## fluorite-type Ga2Pt in Fm-3m, cubic, uniaxial strain ε = +1% along [001]
SevenNet-0 (machine-learned potential) results
strain energy per atom: -0.137 meV atom⁻¹
longitudinal stress in uniaxial tension (+) or compression (−): -0.192 GPa

## SnGePb in P3m1, trigonal
PET-OMat-S (machine-learned potential) results
remark: without LO-TO splitting
highest optical phonon frequency at Γ: 202 cm^-1

## SnS in Pnma, orthorhombic, uniaxial strain ε = +2.4% along [001]
PBEsol results
calculated E_gap: 0.55 eV
observed: unstrained SnS (alpha-SnS, orthorhombic Pnma): band gap 1.05 eV

## Ga3InBSb5 in R3m, rhombohedral
rMS-RPBEl results
average volume per atom: 28.3 Å^3/atom

## AlYO3 in P3m1, trigonal
MACE-MPA-0 (machine-learned potential) results
bulk modulus: 83 GPa
observed: AlYO3 (Pnma): bulk modulus 192 GPa (isothermal equation of state from diffraction to 8.8 GPa)

## PtN2 in Pa-3
WC results
average volume per atom: 9.3 Å^3/atom

## NiWTi2 in P4/mmm, tetragonal
LAK results
D(E) averaged from about 0.2 eV below to about 0.2 eV above EF: 0.827 states/eV per atom
Fermi velocity averaged over the Fermi surface: 3.696 10⁵ m/s

## Sn2ZrS3Se3 in P3m1, trigonal, lattice fixed to that of ZrPt2S3Se3
r2SCAN+D3(BJ) results
avg. NN distance rNN: 2.587 angstrom
mean Sn-site bond distance (CN = 6): 2.569 angstrom

## Mg5BaP4 in P-3m1, trigonal, uniaxial strain ε = +0.75% along [1-100]
MACE-MPA-0 (machine-learned potential) results
average volume per atom: 22.3 Å^3/atom

## MoTa2Se4Te2 in P3m1, trigonal, under uniaxial strain of -3.6% in the [11-20] direction, other dimensions fixed
PBEsol+DMFT results
largest paramagnetic-state d-shell local moment at long times: 0.089 μB
largest instantaneous d-electron local moment: 1.789 μB
quasiparticle mass enhancement factor m*/mb: 1.009

## Mo6W4TiZr in C2/m, monoclinic
optPBE-vdW results
D(E) averaged from about 0.4 eV below to about 0.4 eV above EF: 0.659 states/eV per atom

## SrB2C2 in P4/mbm, tetragonal
MACE-MPA-0 (machine-learned potential) results
frequency of the lowest Γ-point optical mode (negative values denote imaginary frequencies): 118.9 cm^-1

## InS in I4/mmm
r2SCAN+D3(BJ) results
average volume per atom: 22.0 Å^3/atom
observed: InS (Pnnm): volume 23.29 Å³/atom (diffraction)

## Al2Ga3P3Sb2 in R3m, rhombohedral
PBEsol results
remark: without LO-TO splitting
highest optical phonon frequency at Γ: 429 cm^-1

## TlMgO6I in P312, trigonal, under 12 GPa pressure
r2SCAN results
frequency of the lowest Γ-point optical mode (negative values denote imaginary frequencies): 81.02 cm^-1

## K4SeS5 in Cm
r2SCAN results
remark: doubtful
direction-averaged hole mass mh (harmonic mean): 2.418 m_e

## Ag3CdPt6 in Pm, monoclinic
HSE12s results
D(E) averaged from about 0.2 eV below to about 0.2 eV above EF: 0.413 states/eV per atom

## HfCo4Pt in F-43m
SevenNet-l3i5 (machine-learned potential) results
formation energy per atom: -0.39 eV/atom

## hexagonal close-packed Pb, initially C2/m
RPA@r2SCAN results
remark: doubtful: it includes the strain energy of another functional's geometry
E − E_fcc: 25.25 meV atom⁻¹

## SiAsS in P-1, +2.4% uniaxial strain along [100]
vdW-DF3-opt1 results
strain energy per atom: 0.958 meV atom⁻¹
longitudinal stress in uniaxial tension (+) or compression (−): 0.561 GPa

## Ca2C4N4SeS3 in P1
r2SCAN results
average volume per atom: 17.7 Å^3/atom

## Be2CdS2Se in Imm2, orthorhombic, under uniaxial strain of +1.6% in the [100] direction, other dimensions fixed
v2-sregTM results
calculated smallest direct gap: 2.096 eV

## IrLiTe2 in P-3m1, trigonal
PET-OMAD-S (machine-learned potential) results
frequency of the lowest Γ-point optical mode (negative values denote imaginary frequencies): 146.0 cm^-1

## ZnCd3Se2Te2 in R3m, rhombohedral
Stillinger-Weber (force field) results
frequency of the lowest Γ-point optical mode (negative values denote imaginary frequencies): 40.91 cm^-1

## Hf2CS in R3m, rhombohedral
WC results
average volume per atom: 14.6 Å^3/atom

## HgCd3S2Se2 in P3m1, trigonal
GLLB-SC results
electron effective mass: 0.08 m_e

## SnAuLa in P6_3mc, hexagonal, -2% (0001) biaxial strain
r2SCAN results
lattice strain Δd/d0 of the (0001) planes: 3.518 %

## AgCuLa4Mg6 in Fmm2, orthorhombic
r2SCAN results
average volume per atom: 26.6 Å^3/atom

## PdBaP in P6_3/mmc, hexagonal
r2SCAN results
crystal density: 6.234 g/cc
avg. NN distance rNN: 2.755 angstrom
cell parameter a: 4.209 angstrom
lattice constant c: 9.540 angstrom
mean Pd-site bond distance (CN = 3): 2.430 angstrom

## Ge3S2Se in Immm
PET-MAD-S 1.6 (machine-learned potential) results
average volume per atom: 20.8 Å^3/atom

## Sr4As in Pm-3m, cubic
r2SCAN results
remark: doubtful
electron-phonon coupling parameter: 0.339
mean free path le of conduction electrons at 300 K: 2.823 nm

## Cd2KRbCl4Br2 in I4/mmm, tetragonal
HSE06 results
crystal density: 3.576 g/cc
avg. NN distance rNN: 2.860 angstrom
cell parameter a: 7.386 angstrom
lattice constant c: 11.08 angstrom
mean K–neighbor distance (12 nearest neighbors): 3.769 angstrom
mean Rb–neighbor distance (12 nearest neighbors): 3.769 angstrom